Simulation summary

TaSnSe4 [P2/m] was studied in PBE+D3(BJ), where its average volume per atom equals 24 Å³ per atom.
Within MACE-MPA-0 (machine-learned potential), Mn$_2$CoNiSb$_2$ [R3m, #160] (6 GPa) is found to have an average volume per atom of 16 Å³ per atom.
Ge$_3$Si$_{11}$ [Imm2, #44] was studied in PBE, where its average volume per atom equals 21 Å³ per atom.
Within revPBE, Co$_3$PtGeSi$_3$ [Pm, #6] is found to have an average volume per atom of 13 Å³ per atom.
Mn$_5$Si$_3$ [P6$_3$/mcm, #193] ((0001) plane strained biaxially by +1.5%) was studied in r2SCAN, where its average volume per atom equals 11 Å³ per atom. Measurements on unstrained Mn5Si3 (P63/mcm) find a volume of 12.38 Å³/atom (diffraction).
MnFeNi$_6$ [P4/mmm, #123] ((001) plane strained biaxially by -1.2%) was studied in MEAM (force field), where its average volume per atom equals 11 Å³ per atom.
Within rSCAN, antifluorite Li$_2$Te [Fm-3m, #225] (uniaxial strain ∥ [001]: +1.5%) is found to have an average volume per atom of 23 Å³ per atom. Experiment gives unstrained Li2Te (Fm-3m) a volume of 22.93 Å³/atom (diffraction).
Within PBEsol, VNiAu [Imm2, #44] is found to have an average volume per atom of 13 Å³ per atom.
InBSb$_2$ [R3m, #160] was studied in optB88-vdW, where its average volume per atom equals 28 Å³ per atom.
Within CHGNet 0.3.0 (machine-learned potential), R8 Si [R-3, #148] is found to have an average volume per atom of 19 Å³ per atom. Experiment gives Si (Fd-3m) a volume of 20.02 Å³/atom (298 K, diffraction).
Within PBEsol, TiVN$_2$ [Pmm2, #25] is found to have an average volume per atom of 9 Å³ per atom.
Cd$_3$MnFeO$_5$ [Cm, #8] was studied in PBE+U, where its average volume per atom equals 13 Å³ per atom.
Within PBE+D3(BJ), WSeS [P-6m2] (-0.75% uniaxial strain along [11-20]) is found to have an average volume per atom of 19 Å³ per atom.
MgVAsO$_6$ [Cm, #8] (1.5 GPa) was studied in optB88-vdW, where its average volume per atom equals 11 Å³ per atom.
Within MACE-MPA-0 (machine-learned potential), Ba$_4$PbHf$_5$O$_{15}$ [P4/mmm, #123] is found to have an average volume per atom of 15 Å³ per atom.
Within PBEsol, ordered NiGe$_{0.125}$Si$_{0.875}$ [Pm, #6] ((100) plane strained biaxially by -2%) is found to have an average volume per atom of 12 Å³ per atom.